Simulation summary

Formula & Symmetry & Case & Functional & Remark & Result & experimental value \\
\hline
Sr2AlBiO6 & P4/mmm & - & DFT-PBEsol & - & atomic volume 12.9 A^3/atom & - \\
tetragonal SnZnO$_2$ & P4mm & - & DFT (LDA) & doubtful & reciprocal of the direction-averaged inverse hole effective mass 0.837 m_e & - \\
bcc Fe & Im$\bar{3}$m & under 8 GPa pressure & DFT-PBE & - & lattice parameter along the a axis 2.802 Å; density ρ 8.430 g cm⁻³; mean nearest-neighbour (NN) spacing 2.427 Å; minimum first-shell coordination distance d$_{min}$ of Fe 2.427 Å; longest center-to-vertex distance in the Fe coordination polyhedron 2.427 Å; relative change in volume ΔV/V$_0$ -3.511 % & Fe (Im-3m) at ambient pressure: a = 2.87 Å (298 K); Fe (α (bcc), Im-3m) at ambient pressure: density = 7.88 g/cm³ (293 K) \\
orthorhombic InGaPSb & Pmm2 & biaxially strained by +1% in the (001) plane & DFT-r2SCAN & doubtful: so small a gap may close between the k-points & calculated band gap 0.02 eV & - \\
CsCl-type TiCo & - & - & LAK & - & magnetization M 0.44 μ_B/atom & - \\
TeMoO6 & P4mm & - & PBE+U & - & calculated min. direct gap 1.385 eV & - \\
Bi2Se3 & Immm & - & PBE+D3(BJ) & - & density ρ 8.040 g cm⁻³; mean nearest-neighbour (NN) spacing 2.939 Å; lattice parameter along the a axis 4.000 Å; lattice constant b 5.962 Å; c lattice constant 22.69 Å; shortest Bi nearest-neighbor distance 2.884 Å & Bi2Se3 (tetradymite, R-3m): density = 7.51 g/cm³ \\
CaCdF4 & P4/mmm & - & DFT-PBEsol & - & atomic volume 13.2 A^3/atom & - \\
trigonal InGa$_3$Se$_2$S$_2$ & P3m1 & - & GW (G0W0 from PBEsol) & - & calculated min. direct gap 1.784 eV & - \\
monoclinic ordered Sn$_{0.25}$Si$_{0.75}$O$_2$ & P2/m & uniaxially strained by -0.75% along [001] & DFT-PBEsol & - & total (electronic + ionic) dielectric constant 11.6 & - \\
In2GaAl4As7 & Imm2 & - & DFT-PBE & - & atomic volume 25.1 A^3/atom & - \\
rhombohedral AlVO$_3$ & R3c & - & PET-OMat-S (machine-learned potential) & without LO-TO splitting & top zone-centre optical mode 675 cm-1 & - \\
tetragonal LuIn$_2$Ge & P4/mmm & - & PET-MAD-S 1.6 (machine-learned potential) & - & bulk modulus B 68 GPa & - \\
CdIn2 & Fm-3m & - & DFT-PBEsol & - & calculated band gap 0.00 eV & - \\
rhombohedral Co$_2$Cu$_3$ & R$\bar{3}$m & biaxially strained by -1.5% in the (0001) plane & MACE-MPA-0 (machine-learned potential) & - & atomic volume 11.3 A^3/atom & - \\
trigonal ordered Ge$_{0.5}$Si$_{0.5}$C & P3m1 & biaxially strained by +2% in the (0001) plane & DFT-r2SCAN & - & strain-induced change in total energy 15.01 meV/atom; mean in-plane stress (negative in compression) 10.39 GPa & - \\
Ca2SeSO6 & Pmn21 & +3.6% biaxial strain in the (001) plane, other dimensions held & DFT-PBE & - & mean nearest-neighbour (NN) spacing 1.795 Å; minimum first-shell coordination distance d$_{min}$ of Se 1.723 Å; longest center-to-vertex distance in the Se coordination polyhedron 1.734 Å & - \\
cubic In$_2$Cu & Fm$\bar{3}$m & - & DFT-PBEsol & - & atomic volume 20.5 A^3/atom & - \\
orthorhombic CrAs & Pnma & biaxially strained by -1.6% in the (100) plane & PET-OMat-S (machine-learned potential) & - & atomic volume 14.9 A^3/atom & unstrained CrAs (Pnma): volume = 15.57 Å³/atom (diffraction) \\
rhombohedral AgAu$_3$O$_2$ & R$\bar{3}$m & - & PBE+U+D3(BJ) & - & atomic volume 17.7 A^3/atom & - \\
tetragonal FeCo$_2$IrAl$_8$ & P4/mmm & under 4 GPa pressure & PET-MAD-S 1.6 (machine-learned potential) & - & atomic volume 14.9 A^3/atom & - \\
TaNb3P4 & R-3m & - & DFT-PBEsol & - & single-crystal elastic constant C33 251.7 GPa; single-crystal elastic constant C44 146.7 GPa; Poisson's ratio from the Hill-averaged bulk and shear moduli 0.298; polycrystalline longitudinal sound velocity 6.298 km s⁻¹; polycrystalline shear wave velocity 3.376 km s⁻¹; elastic-constant Debye temperature T$_D$ 447.1 K & - \\
rhombohedral K$_5$CuSb$_2$ & R$\bar{3}$m & biaxially strained by -2.4% in the (0001) plane & DFT (LDA) & - & atomic volume 31.4 A^3/atom & - \\
orthorhombic GaB$_3$N$_3$P & Pmm2 & - & SevenNet-l3i5 (machine-learned potential) & doubtful: it includes the strain energy of another functional's geometry & formation energy from the elements -0.38 eV atom⁻¹ & - \\